Crystal, Symmetry, Case, experimental value, Functional, Mean atomic volume [Å3/atom]
CoIn3, P42/mnm, -, volume = 20.70 Å³/atom (diffraction), SevenNet-0 (machine-learned potential), 21
rocksalt InN, "Fm-3m, cubic", at 10 GPa, InN (P63mc) at ambient pressure: volume = 15.39 Å³/atom (diffraction), SCAN, 12
Hf3ZrO8, I-42m, -1% uniaxial strain along [001], -, PET-MAD-S 1.6 (machine-learned potential), 11
tetragonal MnIrGa2, "P4/mmm, tetragonal", -, -, DFT-PBEsol, 13
orthorhombic Cd4HgS5, "Imm2, orthorhombic", "biaxial ε∥ = +2%, (001) plane", -, r²SCAN+rVV10, 25
orthorhombic GeSi2O6, "C222, orthorhombic", -1.5% [001] uniaxial strain, -, DFT-PBEsol, 15
B13N2, R-3m, at 4 GPa, "B13N2 (R-3m) at ambient pressure: volume = 7.00 Å³/atom (297 K, diffraction)", DFT-PBEsol, 7
cubic Cs, "Im-3m, cubic", -, "volume = 111.66 Å³/atom (78 K, diffraction)", PBE+D4, 112
rhombohedral PbTiCSe, "R3m, rhombohedral", "biaxial ε∥ = -0.75%, (0001) plane", -, rev-vdW-DF2, 24
tetragonal SiGe5N8, "I-4, tetragonal", "biaxial ε∥ = -0.75%, (001) plane", -, PET-MAD-S 1.6 (machine-learned potential), 11
trigonal TiTaNbC3, "P3m1, trigonal", -, -, DFT (LDA), 10
Sb4Se3Te3, P-1, -1% biaxial strain in the (001) plane, -, r²SCAN+D3(BJ), 30